According to r2SCAN+rVV10, ordered Mg0.5Zn0.5Po (I-42d) has a volume of 34 Å³ per atom.
As measured, CaGeO3 (I41/a) has a density of 4.44 g/cm³ (garnet) and a bulk modulus of 124 GPa (garnet). As measured, CaGeO3 (Pnma) has a shear modulus of 109.5 GPa (ultrasonic interferometry with synchrotron X-rays). At the r2SCAN level, CaGeO3 (calcium metagermanate) (I41/a) shows a shear modulus of 67.1 GPa, a Young's modulus of 172 GPa, a Poisson ratio of 0.28, a density of 4.41 g/cm³, a hydrostatic bulk modulus of 129 GPa and a universal anisotropy index of 0.16.